SbBrCl3 in P1, No. 1 by optB86b-vdW → cell volume per atom 30.8 Å³ per atom
AgTiVO5 in P21/c, No. 14 by r2SCAN → cell volume per atom 13.1 Å³ per atom
Fe2Co2B in Pmmn, No. 59 by r2SCAN → cell volume per atom 10.0 Å³ per atom
BaFe4O7 in Pmmn, No. 59 by r²SCAN+U → cell volume per atom 13.3 Å³ per atom [measured: BaFe4O7 (P63/m): volume = 13.27 Å³/atom (diffraction)]
AgGa2As in Pmm2, No. 25 by r²SCAN+rVV10 → cell volume per atom 20.0 Å³ per atom
Ca4AuSb3 in C2/m, No. 12 by r2SCAN → cell volume per atom 30.7 Å³ per atom
wadeite-type K2TiSi3O9 by HSE06 → cell volume per atom 13.3 Å³ per atom [measured: volume = 13.16 Å³/atom (diffraction)]
Rb2SrBeH6 in Pmc21, No. 26 by r2SCAN → cell volume per atom 17.1 Å³ per atom
TeSO in P-1, No. 2 by r²SCAN+rVV10 → cell volume per atom 22.1 Å³ per atom
BaSe in Pm-3m by r²SCAN+rVV10 → cell volume per atom 30.9 Å³ per atom [measured: BaSe (Fm-3m): volume = 35.94 Å³/atom (diffraction)]
SnMo2O5 in Cc, No. 9 by r²SCAN+rVV10 → cell volume per atom 13.5 Å³ per atom
CdTe in Pbca, No. 61 by r2SCAN → cell volume per atom 36.0 Å³ per atom [measured: CdTe (F-43m): volume = 34.01 Å³/atom (diffraction)]
Sr4CoN3 in I4/mmm, No. 139 by r2SCAN → cell volume per atom 23.6 Å³ per atom
Pd5Bi in C2/m by r2SCAN → cell volume per atom 16.4 Å³ per atom
InIrO in P-1, No. 2 by r2SCAN → cell volume per atom 15.0 Å³ per atom
Co2InAlO6 in P21/c by r²SCAN+U → cell volume per atom 9.4 Å³ per atom